Calculated properties

Q: What does PET-OMat-S (machine-learned potential) give for NiAs-type CrSb (+2.4% biaxial strain in the (10-10) plane)?
A: The energy relative to the unstrained cell is 8.753 meV/atom and the mean in-plane stress, positive in tension is 2.805 GPa.

In the lab, AlN (hexagonal, P63mc) at ambient pressure shows a band gap of 5.9 eV (293 K).
Task: estimate the DFT-PBEsol result for wurtzite AlN (at 3 GPa).
Answer: theoretical smallest direct gap 4.088 eV

Task: estimate the DFT (LDA) result for an atomically thin sheet of VNbS4 (+2% biaxial strain in its plane).
Answer: mean distance to the nearest neighbour 2.366 Å, height between the outermost atoms 3.040 Å, shortest distance from V to its first shell of neighbours 2.344 Å and longest distance from V to its first shell of neighbours 2.364 Å

Q: What does DFT-PBE give for In4SbP3 (P-43m)?
A: The bulk modulus is 52 GPa.

Task: estimate the DFT-PBE result for CaFe2Se4 (I41/amd).
Answer: volume 22 Å³ per atom

In experiments on unstrained MoS2 (R3m), the volume is 17.61 Å³/atom (diffraction).
Q: What does GFN1-xTB (tight binding) give for 3R-MoS2 (R3m) (+1.5% biaxial strain in the (0001) plane) (remark: doubtful: it relaxed to a cell whose proportions differ from the given one's by over 8%)?
A: The volume is 18 Å³ per atom.

In the lab, unstrained SrTiO3 (Pm-3m) shows a bulk modulus of 176 GPa.
Task: estimate the DFT-PBE result for SrTiO3 (Cmcm) (on the lattice of SrHfO3).
Answer: bulk modulus 88 GPa

Measurements on Ge3N4 (phase not stated) find a formation enthalpy of -15.1 kcal/mol (298 K).
Task: estimate the PET-OMAD-S (machine-learned potential) result for β-Ge3N4.
Answer: formation energy -0.2 eV per atom

Q: What does DFT-PBEsol give for In2GaYN4 (Pm) (at 3 GPa)?
A: The electron effective mass is 0.13 electron masses.

Q: What does DFT-r2SCAN give for SnZrO3 (R3m) (+0.5% biaxial strain in the (0001) plane)?
A: The energy relative to the unstrained cell is 0.652 meV/atom and the mean in-plane stress, positive in tension is 1.406 GPa.

Task: estimate the DFT-r2SCAN result for Sc2PCl (Fmmm).
Answer: longest distance from Cl to its first shell of neighbours 2.665 Å

Task: estimate the rigid-ion Morse (force field) result for wurtzite MgO (P63mc) (-1.5% biaxial strain in the (11-20) plane).
Answer: energy relative to the unstrained cell 1.513 meV/atom and mean in-plane stress, positive in tension -1.221 GPa

Experimentally, Al (Fm-3m) has a shear modulus of 26 GPa (bulk), a Young's modulus of 70 GPa (thin rod), a longitudinal speed of sound of 6400 m/s (298 K) and a transverse speed of sound of 3.1 km/s (torsion wave in bar). Experimentally, Al (phase not stated) has a Poisson's ratio of 0.34 (polycrystal, 73 K, annealed).
Q: What does CHGNet 0.3.0 (machine-learned potential) give for dhcp Al (P63/mmc)?
A: The shear modulus (Hill average) is 11.05 GPa, the Young's modulus (Hill average) is 31.01 GPa, the energy relative to the fcc structure is 0.61 meV/atom, the Poisson's ratio (Hill average) is 0.403, the longitudinal speed of sound in a polycrystal is 5.018 km/s and the transverse speed of sound in a polycrystal is 2.023 km/s.

As measured, ZnSnO3 (R-3) has a band gap of 3.7 eV (powder, optical absorption).
Task: estimate the rev-vdW-DF2 result for ilmenite-type ZnSnO3.
Answer: theoretical band gap 1.4 eV

Measurements on unstrained TiCo2 (Fd-3m) find a volume of 12.55 Å³/atom (diffraction).
Q: What does MEAM (force field) give for C36 TiCo2 (P63/mmc) (+2% uniaxial strain along [0001])?
A: The volume is 12 Å³ per atom.

Task: estimate the SevenNet-l3i5 (machine-learned potential) result for InH3 (Pm-3m).
Answer: formation energy 0.3 eV per atom

Task: estimate the PET-OMat-S (machine-learned potential) result for Sr3CdFe2O6 (C2/m) (remark: without LO-TO splitting).
Answer: highest zone-center phonon 528 cm⁻¹

Q: What does DFT-r2SCAN give for CoPbH3 (Cmcm) (at 3 GPa)?
A: The density of states within about 0.2 eV of the Fermi level is 0.412 states/eV per atom.

Task: estimate the DFT-PBE result for Ga3SbAs2 (P3m1).
Answer: volume 26 Å³ per atom

Task: estimate the DFT-PBEsol result for W2Mo2S7Se (P3m1) (-1% biaxial strain in the (0001) plane).
Answer: hole mass (harmonic mean over directions) 0.903 m_e

Q: What does RPBE give for Ag5Ti2F13 (C2/m) (+0.5% biaxial strain in the (001) plane) (remark: doubtful)?
A: The hole mass (harmonic mean over directions) is 4.275 m_e.

Task: estimate the DFT-PBE result for FeRhNi2 (Fm-3m) (remark: doubtful: a missing or small moment may come from starting with too little spin, or none).
Answer: volume 12 Å³ per atom

Q: What does DFT-PBE give for GaPb (R-3m) (on the lattice of AlPb)?
A: The mean distance to the nearest neighbour is 3.241 Å and the mean distance from the Ga site to its 12 nearest neighbours is 3.314 Å.

Task: estimate the DFT-r2SCAN result for Sc5In2N7 (I4/mmm) (+1.5% uniaxial strain along [001], other dimensions held).
Answer: theoretical band gap 0.7 eV

Task: estimate the PET-OMAD-S (machine-learned potential) result for B2 PtAl (Pm-3m) (-1.5% biaxial strain in the (001) plane).
Answer: lowest optical phonon at the zone centre (negative if imaginary) 220.8 cm⁻¹

Task: estimate the DFT-r2SCAN result for Ta2AsP (Imm2) (+3% uniaxial strain along [010]).
Answer: volume 17 Å³ per atom

Task: estimate the DFT-PBE result for Cd2HgS2Se (P3m1).
Answer: formation energy -0.5 eV per atom

Task: estimate the DFT-PBEsol result for CoPt2PdSi4 (Pm).
Answer: formation energy -0.7 eV per atom

Q: What does GLLB-SC give for Mo4SSe7 (P3m1) (+1% biaxial strain in the (0001) plane)?
A: The theoretical smallest direct gap is 0.970 eV.

Task: estimate the DFT-PBEsol result for Ga3ScO6 (Cm).
Answer: formation energy -2.4 eV per atom

Q: What does r2SCAN+D3(BJ) give for Ga2AlSb3 (I-4m2)?
A: The electron effective mass is 0.07 electron masses.

Task: estimate the DFT-PBEsol result for BeSeO4 (I-4) (on the lattice of BeSO4).
Answer: shear modulus (Hill average) 27.53 GPa, Young's modulus (Hill average) 67.90 GPa, elastic constant C11 82.07 GPa, elastic constant C12 -2.18 GPa and elastic constant C13 41.02 GPa